GaNiFe₂ in P4₂/mmc by DFT-PBE -> magnetic moment 1.3 μB per atom; vs experiment: GaNiFe2 (inverse Heusler, Hg2CuTi type, F-43m): saturation moment per atom = 1.222 μB (SQUID magnetometry)
Mn₄K₃F₁₃ in I4/mmm by DFT-r2SCAN -> magnetic moment 0.0 μB per atom
ZnNaN in P6₃/mmc by DFT-r2SCAN -> magnetic moment 0.0 μB per atom
Mo₇Ta₄B₈ in Immm by DFT-PBE -> magnetic moment 0.0 μB per atom